Simulation summary

## Li$_2$SiWO$_6$ (P4/m)
PET-MAD-S 1.6 (machine-learned potential) results
stiffness matrix element C44: 108.8 GPa

## rock-salt HgTe (Fm-3m)
DFT (PBEsol) results
stiffness matrix element C44: 14.80 GPa
Poisson's ratio (Hill): 0.352
aggregate compressional wave velocity V$_P$: 2.924 km s⁻¹
v$_t$ (polycrystal): 1.397 km s⁻¹
Debye temperature (elastic): 155.7 K
experiment: HgTe (F-43m): Poisson's ratio 0.35 (290 K, Hill average from single-crystal stiffnesses), longitudinal speed of sound 2.76 km/s (298 K), Debye temperature 147 K

## wurtzite ZnO (P63mc)
PET-MAD-S 1.6 (machine-learned potential) results
stiffness matrix element C44: 37.47 GPa
Poisson's ratio (Hill): 0.373
aggregate compressional wave velocity V$_P$: 5.957 km s⁻¹
v$_t$ (polycrystal): 2.679 km s⁻¹
Debye temperature (elastic): 395.2 K
experiment: C44 44.1 GPa (zincite, single crystal, 298 K), Poisson's ratio 0.353 (wurtzite, Voigt average from measured single-crystal stiffnesses), longitudinal speed of sound 6.4 km/s (zincite), transverse speed of sound 2.857 km/s (wurtzite, single crystal, 298 K, Hill average from single-crystal constants, ultrasonic pulse), Debye temperature 416 K

## ordered In$_{0.6}$Ga$_{0.4}$P (R3m)
SevenNet-0 (machine-learned potential) results
stiffness matrix element C44: 24.49 GPa

## CdHgZnS3 (P3m1)
Stillinger-Weber (force field) results
stiffness matrix element C44: 29.31 GPa
Poisson's ratio (Hill): 0.311
aggregate compressional wave velocity V$_P$: 4.650 km s⁻¹
v$_t$ (polycrystal): 2.437 km s⁻¹
Debye temperature (elastic): 284.9 K

## trigonal Te
PBE+D4 results
stiffness matrix element C44: 49.04 GPa
Poisson's ratio (Hill): 0.237
aggregate compressional wave velocity V$_P$: 3.309 km s⁻¹
v$_t$ (polycrystal): 1.943 km s⁻¹
Debye temperature (elastic): 200.7 K
experiment: C44 31.2 GPa (trigonal, single crystal), Poisson's ratio 0.33 (hexagonal), longitudinal speed of sound 2610 m/s (hexagonal, 293 K), transverse speed of sound 1.41 km/s (polycrystal, 98% dense, ultrasonic pulse-echo), Debye temperature 153 K (low temperature limit)

## Co$_4$PtGe (P$\bar{6}$m2)
MACE-MPA-0 (machine-learned potential) results
stiffness matrix element C44: 26.49 GPa
Poisson's ratio (Hill): 0.389
aggregate compressional wave velocity V$_P$: 4.967 km s⁻¹
v$_t$ (polycrystal): 2.115 km s⁻¹
Debye temperature (elastic): 307.1 K

## TiMoN2 (P-6)
PET-OMat-S (machine-learned potential) results
stiffness matrix element C44: 138.0 GPa
Poisson's ratio (Hill): 0.285
aggregate compressional wave velocity V$_P$: 8.268 km s⁻¹
v$_t$ (polycrystal): 4.535 km s⁻¹
Debye temperature (elastic): 685.8 K

## InCuSnBi (P3m1)
PET-OMat-S (machine-learned potential) results
stiffness matrix element C44: 14.97 GPa
Poisson's ratio (Hill): 0.393
aggregate compressional wave velocity V$_P$: 2.496 km s⁻¹
v$_t$ (polycrystal): 1.048 km s⁻¹
Debye temperature (elastic): 119.2 K

## Li$_6$CS (P$\bar{6}$m2)
SevenNet-l3i5 (machine-learned potential) results
stiffness matrix element C44: 16.66 GPa

## MnFe$_2$Co$_9$ (P4/mmm)
MEAM (force field) results
stiffness matrix element C44: 108.2 GPa

## AlBNSb (P$\bar{6}$m2)
PBE+D3(BJ) results
remark: doubtful
stiffness matrix element C44: 15.89 GPa
Poisson's ratio (Hill): 0.259

## MgCd3Se4 (P3m1)
MACE-MPA-0 (machine-learned potential) results
stiffness matrix element C44: 12.24 GPa

## Ag (Fm-3m)
r2SCAN meta-GGA results
stiffness matrix element C44: 45.83 GPa
Poisson's ratio (Hill): 0.369
aggregate compressional wave velocity V$_P$: 3.739 km s⁻¹
v$_t$ (polycrystal): 1.702 km s⁻¹
Debye temperature (elastic): 220.8 K
experiment: C44 44 GPa (fcc, single crystal), Poisson's ratio 0.37 (fcc, 298 K), longitudinal speed of sound 3640 m/s (fcc, 293 K), transverse speed of sound 1.61 km/s (isotropic), Debye temperature 212 K (from elastic constants)

## Pb$_5$C$_2$Ge$_3$ (I$\bar{4}$m2)
PET-OMAD-S (machine-learned potential) results
stiffness matrix element C44: 20.99 GPa

## Fe$_2$PI (R$\bar{3}$m)
PET-OMat-S (machine-learned potential) results
stiffness matrix element C44: 31.08 GPa
Poisson's ratio (Hill): 0.119
aggregate compressional wave velocity V$_P$: 3.777 km s⁻¹
v$_t$ (polycrystal): 2.485 km s⁻¹
Debye temperature (elastic): 319.7 K

## Hf (Fm-3m)
DFT (PBEsol) results
stiffness matrix element C44: 66.37 GPa
Poisson's ratio (Hill): 0.311
aggregate compressional wave velocity V$_P$: 3.539 km s⁻¹
v$_t$ (polycrystal): 1.855 km s⁻¹
Debye temperature (elastic): 222.3 K
experiment: Hf (P63/mmc): longitudinal speed of sound 3840 m/s (polycrystal), Debye temperature 260 K (calorimetric); Hf (hcp, P63/mmc): Poisson's ratio 0.289, transverse speed of sound 2000 m/s

## Si3Sb4 (P63/m)
PET-OMAD-S (machine-learned potential) results
stiffness matrix element C44: 15.77 GPa

## Hf$_6$CO (P312)
MACE-MPA-0 (machine-learned potential) results
stiffness matrix element C44: 59.26 GPa
Poisson's ratio (Hill): 0.311
aggregate compressional wave velocity V$_P$: 4.199 km s⁻¹
v$_t$ (polycrystal): 2.201 km s⁻¹
Debye temperature (elastic): 281.1 K

## Mo (Im$\bar{3}$m)
DFT (PBEsol) results
stiffness matrix element C44: 107.8 GPa
Poisson's ratio (Hill): 0.303
aggregate compressional wave velocity V$_P$: 6.539 km s⁻¹
v$_t$ (polycrystal): 3.476 km s⁻¹
Debye temperature (elastic): 465.4 K
experiment: C44 109 GPa (bcc, single crystal), Poisson's ratio 0.293 (fiber), longitudinal speed of sound 6475 m/s (293 K), transverse speed of sound 3.505 km/s (293 K), Debye temperature 459 K (b.c.c., 0 K)

## Ti$_2$HF (P$\bar{4}$m2)
MACE-MPA-0 (machine-learned potential) results
remark: doubtful: it relaxed to a cell whose proportions differ from the given one's by over 8%
stiffness matrix element C44: 58.75 GPa
Poisson's ratio (Hill): 0.372
aggregate compressional wave velocity V$_P$: 6.537 km s⁻¹
v$_t$ (polycrystal): 2.952 km s⁻¹
Debye temperature (elastic): 439.6 K

## Bi3AlIn2 (P3m1)
SevenNet-0 (machine-learned potential) results
stiffness matrix element C44: 9.08 GPa

## CsCl-type AlCo
optB86b-vdW results
stiffness matrix element C44: 145.2 GPa
Poisson's ratio (Hill): 0.248
aggregate compressional wave velocity V$_P$: 7.348 km s⁻¹
v$_t$ (polycrystal): 4.255 km s⁻¹
Debye temperature (elastic): 624.8 K
experiment: Debye temperature 630 K (calorimetric, adiabatic low-temperature calorimetry)

## InAlO$_3$ (R3m)
SevenNet-l3i5+D3(BJ) (machine-learned potential) results
stiffness matrix element C44: 98.81 GPa
Poisson's ratio (Hill): 0.306
aggregate compressional wave velocity V$_P$: 7.194 km s⁻¹
v$_t$ (polycrystal): 3.802 km s⁻¹
Debye temperature (elastic): 567.7 K

## In$_3$P$_2$Sb (I$\bar{4}$m2)
MACE-MPA-0 (machine-learned potential) results
stiffness matrix element C44: 30.06 GPa
Poisson's ratio (Hill): 0.323
empirically estimated Vickers hardness: 3.396 GPa
aggregate compressional wave velocity V$_P$: 4.168 km s⁻¹
v$_t$ (polycrystal): 2.133 km s⁻¹
Debye temperature (elastic): 230.0 K

## W$_2$CuNiAl$_8$ (P4/mmm)
SevenNet-l3i5 (machine-learned potential) results
stiffness matrix element C44: 58.91 GPa

## Al3NPAs (P3m1)
PET-MAD-S 1.6 (machine-learned potential) results
stiffness matrix element C44: 45.20 GPa
Poisson's ratio (Hill): 0.291
empirically estimated Vickers hardness: 6.947 GPa
aggregate compressional wave velocity V$_P$: 7.032 km s⁻¹
v$_t$ (polycrystal): 3.818 km s⁻¹
Debye temperature (elastic): 487.4 K

## ScAl5N6 (P3m1)
PET-MAD-S 1.6 (machine-learned potential) results
stiffness matrix element C44: 62.44 GPa
Poisson's ratio (Hill): 0.291
aggregate compressional wave velocity V$_P$: 9.572 km s⁻¹
v$_t$ (polycrystal): 5.196 km s⁻¹
Debye temperature (elastic): 775.0 K

## Ba$_2$FeTaO$_6$ (P4/mmm)
PET-OMat-S (machine-learned potential) results
stiffness matrix element C44: 96.47 GPa
Poisson's ratio (Hill): 0.235
aggregate compressional wave velocity V$_P$: 6.030 km s⁻¹
v$_t$ (polycrystal): 3.549 km s⁻¹
Debye temperature (elastic): 487.3 K

## Sc2LaAlO6 (R3)
SevenNet-0 (machine-learned potential) results
stiffness matrix element C44: 57.38 GPa
Poisson's ratio (Hill): 0.322
aggregate compressional wave velocity V$_P$: 7.093 km s⁻¹
v$_t$ (polycrystal): 3.633 km s⁻¹
Debye temperature (elastic): 525.1 K

## YScAlN$_3$ (P3m1)
MACE-MPA-0 (machine-learned potential) results
stiffness matrix element C44: 111.6 GPa
Poisson's ratio (Hill): 0.252
aggregate compressional wave velocity V$_P$: 8.172 km s⁻¹
v$_t$ (polycrystal): 4.706 km s⁻¹
Debye temperature (elastic): 688.2 K

## MgSnO$_3$ (R3m)
rigid-ion Morse (force field) results
remark: doubtful: the cell is unstable against strain in DFT
stiffness matrix element C44: 54.55 GPa
Poisson's ratio (Hill): 0.286
aggregate compressional wave velocity V$_P$: 6.690 km s⁻¹
v$_t$ (polycrystal): 3.665 km s⁻¹
Debye temperature (elastic): 514.5 K